PET-OMAD-S (machine-learned potential) predicts that ordered Ba0.375Sr0.625Si2 in Pm, monoclinic has a cell volume per atom of 26 A^3/atom.
LDA predicts that GaV in Cmcm, orthorhombic has a cell volume per atom of 13 A^3/atom.
vdW-DF-C09 predicts that ordered Ti4FeZn0.5Cd0.5 in I4/mmm, tetragonal has a cell volume per atom of 15 A^3/atom.
r²SCAN gives hexagonal close-packed Ru (ε_[11-20] = -1.5%, uniaxial) a cell volume per atom of 13 A^3/atom. When unstrained Ru (P63/mmc) is measured, the volume is 13.57 Å³/atom (diffraction).
AM05 gives Co4RuWSi4 in Cmmm a cell volume per atom of 12 A^3/atom.
SevenNet-0 (machine-learned potential) gives As2CuGe in I-42d, tetragonal a cell volume per atom of 22 A^3/atom.
GGA-PBEsol predicts that HfZrCS in P63mc has a cell volume per atom of 15 A^3/atom.
HISS gives VTa4HfC6 in P-3m1 a cell volume per atom of 11 A^3/atom.
LDA predicts that MgO3Sb in R-3, rhombohedral has a cell volume per atom of 12 A^3/atom.
GGA-PBEsol predicts that Ag2ZnSiS4 in Pc (-2% uniaxial strain along [001]) has a cell volume per atom of 20 A^3/atom.
PET-MAD-S 1.6 (machine-learned potential) predicts that ordered Cs2Se0.5S2.5 in Cm, monoclinic has a cell volume per atom of 35 A^3/atom.
PET-OMat-S (machine-learned potential) gives AsBr6CsLi2 in R-3, rhombohedral a cell volume per atom of 35 A^3/atom.